Calculated properties

## A15 Mo₃Si (Pm-3n, cubic)
PET-OMat-S (machine-learned potential) results
atomic volume: 14.7 Å³/atom
experiment: volume 14.61 Å³/atom (diffraction)

## CdHg₂Se₃ (C2, monoclinic)
GGA-PBEsol results
atomic volume: 25.3 Å³/atom

## zinc-blende GaAs (F-43m)
PET-MAD-S 1.6 (machine-learned potential) results
atomic volume: 22.8 Å³/atom
experiment: volume 22.59 Å³/atom (diffraction)

## Sr2ZrTiO6 (Pmm2)
MACE-MPA-0 (machine-learned potential) results
atomic volume: 13.8 Å³/atom

## SnGeSeS (Pm, monoclinic), 1 + 1 superlattice
CHGNet 0.3.0 (machine-learned potential) results
remark: doubtful: it relaxed to a cell whose proportions differ from the given one's by over 8%
atomic volume: 25.3 Å³/atom

## ordered Cd₀.₅Zn₀.₅Te (P3m1, trigonal)
GGA-PBEsol results
atomic volume: 30.7 Å³/atom

## α-ZrSi
PET-OMat-S (machine-learned potential) results
atomic volume: 17.7 Å³/atom
experiment: volume 17.41 Å³/atom (diffraction)

## CuAu-ordered Ga2SbAs (P-4m2), 1 + 1 superlattice
revPBE results
atomic volume: 27.5 Å³/atom

## In3AlAs2P2 (Cm), 4 + 4 superlattice
revPBE results
atomic volume: 27.3 Å³/atom

## Li₂Cu₂TiS₄ (Cm, monoclinic), 2 + 2 superlattice
GGA-PBE results
atomic volume: 19.0 Å³/atom

## Pb2Sn2S2TeSe (Pm), 1 + 1 superlattice
GGA-PBE results
atomic volume: 29.1 Å³/atom

## Fe₄Co₂AgAu (Pmmm, orthorhombic), 1 + 1 superlattice
GGA-PBE results
atomic volume: 13.3 Å³/atom